Q: What does HSE06@PBE give for Hf$_{2}$Pt$_{2}$S$_{7}$Se [#8]?
A: The theoretical E$_{g}$ (direct) is 1.582 eV.

Q: What does MS2 give for LaYH6O6 [P-6] (+2.4% biaxial strain in the (0001) plane)?
A: The theoretical E$_{g}$ (direct) is 4.026 eV.

Task: estimate the HSE06@PBE result for beta-quartz silicon(IV) oxide (+3% (0001) biaxial strain, out-of-plane dimension fixed).
Answer: theoretical E$_{g}$ (direct) 7.329 eV
In experiments on unstrained SiO2 (P42/mnm), the optical gap is 8.75 eV (single crystal, 290 K, optical absorption threshold).

Q: What does GGA-PBEsol give for ZnSc$_{2}$O$_{4}$ [#227]?
A: The theoretical E$_{g}$ (direct) is 2.897 eV.

Q: What does B3LYP give for CaAl$_{2}$ZrO$_{6}$ [#155]?
A: The theoretical E$_{g}$ (direct) is 5.579 eV.

Q: What does GGA-PBE give for YLuGa$_{2}$O$_{6}$ [#121]?
A: The theoretical E$_{g}$ (direct) is 3.743 eV.

Q: What does vdW-DF-cx give for PtSn$_{3}$S$_{5}$Se$_{3}$ [#6]?
A: The theoretical E$_{g}$ (direct) is 0.639 eV.

Task: estimate the GGA-PBEsol result for rhombohedral barium metatitanate (+3% uniaxial strain parallel to [0001]).
Answer: theoretical E$_{g}$ (direct) 2.838 eV
As measured, unstrained BaTiO3 (tetragonal, P4mm) has a smallest direct gap of 3.13 eV (single crystal, 298 K, from k^2 extrapolation, optical absorption edge).

Q: What does GGA-PBEsol give for La$_{2}$ZnZrO$_{6}$ [#148]?
A: The theoretical E$_{g}$ (direct) is 3.776 eV.

Task: estimate the r²SCAN result for hexagonal cadmium(II) telluride.
Answer: theoretical E$_{g}$ (direct) 1.197 eV
In experiments on CdTe (P63mc), the band gap is 1.47 eV (film, UV-Vis absorption).

Q: What does HSE06@PBE give for Ga$_{2}$AlN$_{3}$ [#36] (biaxial ε$_{∥}$ = -0.8%, (001) plane)?
A: The theoretical E$_{g}$ (direct) is 4.029 eV.
Experiment gives Ga2AlN3 (alloy, P63mc) a band gap of 4.09 eV (film, photoluminescence peak).

Q: What does LDA give for a 2D sheet of ordered MoS$_{0.5}$Se$_{1.5}$ (-1.6% in-plane biaxial strain)?
A: The theoretical E$_{g}$ (direct) is 1.609 eV.

Task: estimate the LDA result for CaCu$_{2}$O$_{2}$ [#141] (-0.8% uniaxial strain parallel to [110]).
Answer: theoretical E$_{g}$ (direct) 1.242 eV

Task: estimate the PBE0@PBE result for ZrSiC$_{2}$ [#186].
Answer: theoretical E$_{g}$ (direct) 1.934 eV

Task: estimate the GW (G0W0 from PBE) result for BST 50/50 [#44].
Answer: theoretical E$_{g}$ (direct) 3.553 eV
Experimentally, BaSrTi2O6 (alloy, Pm-3m) has a smallest direct gap of 3.96 eV (film, optical transmittance).

Q: What does GGA-PBEsol give for CaMgB$_{8}$ [#31] (biaxial ε$_{∥}$ = -1.5%, (001) plane) (remark: doubtful: the gap is so narrow that the bands may be crossed or inverted)?
A: The theoretical E$_{g}$ (direct) is 1.220 eV.

Task: estimate the PBE+D3(BJ) result for W$_{2}$Mo$_{2}$S$_{7}$Se [#156] (biaxial ε$_{∥}$ = -0.5%, (0001) plane).
Answer: theoretical E$_{g}$ (direct) 1.624 eV

Q: What does HSE06@PBE give for SnSiO4 [P21] (+1.5% uniaxial strain along [001])?
A: The theoretical E$_{g}$ (direct) is 4.985 eV.

Task: estimate the GGA-PBE result for InB$_{2}$AlN$_{4}$ [#156].
Answer: theoretical E$_{g}$ (direct) 0.703 eV

Q: What does GGA-PBE give for ordered Hf$_{0.5}$Zr$_{0.5}$O$_{2}$ [#65] (+1% uniaxial strain parallel to [001])?
A: The theoretical E$_{g}$ (direct) is 3.600 eV.

Task: estimate the LDA result for WMoS$_{3}$Se [#156] (+1.6% (0001) biaxial strain, out-of-plane dimension fixed).
Answer: theoretical E$_{g}$ (direct) 1.019 eV

Task: estimate the PBE0@PBE result for MgCd$_{2}$ZnTe$_{4}$ [#6] (pressurized to 3 GPa).
Answer: theoretical E$_{g}$ (direct) 2.678 eV

Q: What does GW (G0W0 from PBE) give for SnS2 [Fd-3m]?
A: The theoretical E$_{g}$ (direct) is 1.975 eV.
In the lab, SnS2 (P-3m1) shows a smallest direct gap of 2.88 eV (optical measurement).

Q: What does PBE+D3(BJ) give for a 2D sheet of ordered Bi$_{2}$Se$_{0.5}$Te$_{2.5}$ (in-plane uniaxial ε = +3.6%, ⊥ shortest lattice translation)?
A: The theoretical E$_{g}$ (direct) is 1.022 eV.

Task: estimate the RPBE result for zinc blende indium monophosphide (+0.75% uniaxial strain parallel to [110]).
Answer: theoretical E$_{g}$ (direct) 0.604 eV
In the lab, unstrained InP (cubic, F-43m) shows a band gap of 1.34 eV (293 K).

Q: What does HSE give for Zn$_{3}$Hg$_{3}$S$_{3}$TeSe$_{2}$ [#157] (at the lattice parameters of Cd$_{3}$Hg$_{3}$S$_{3}$TeSe$_{2}$)?
A: The theoretical E$_{g}$ (direct) is 0.842 eV.

Task: estimate the r²SCAN result for a 2D sheet of GeSb$_{2}$Se$_{4}$.
Answer: theoretical E$_{g}$ (direct) 0.533 eV

Task: estimate the PBE0@PBE result for γ-tellurium(IV) oxide (biaxial ε$_{∥}$ = +2%, (100) plane).
Answer: theoretical E$_{g}$ (direct) 5.082 eV
When unstrained TeO2 (alpha-TeO2 (paratellurite), P41212) is measured, the smallest direct gap is 3.79 eV (powder, diffuse reflectance spectroscopy).

Q: What does HSE06@PBE give for InAlO$_{3}$ [#194] (biaxial ε$_{∥}$ = +1%, (0001) plane)?
A: The theoretical E$_{g}$ (direct) is 4.236 eV.

Task: estimate the GGA-PBE result for lead(II) zirconate [#38] (biaxial ε$_{∥}$ = +0.8%, (010) plane).
Answer: theoretical E$_{g}$ (direct) 2.904 eV

Task: estimate the HSE result for Ge$_{2}$Si [#63].
Answer: theoretical E$_{g}$ (direct) 0.675 eV

Q: What does LDA give for YScInN$_{3}$ [#156] (-2% uniaxial strain parallel to [0001])?
A: The theoretical E$_{g}$ (direct) is 1.992 eV.